* Sr2SnO4 in Cmce: HSE06 computed energy band gap 4.6 eV; vs measured: optical gap = 4.6 eV (roughly, at an unstated temperature, by optical absorption)
* Sc$_7$Al$_{24}$SbN$_{32}$ in Cmm2: r2SCANh computed energy band gap 1.0 eV
* ordered Cd$_{0.5}$Zn$_{0.5}$Se in P-4m2: DD-r2SCANH with spin-orbit coupling computed energy band gap 2.0 eV; vs measured: Cd0.5Zn0.5Se (alloy, F-43m): band gap = 2.1 eV (experimental value quoted from Adachi's 2009 compilation)
* Pb$_7$BeTi$_{12}$O$_{32}$ in Cm: HSE06+D3 computed energy band gap 2.9 eV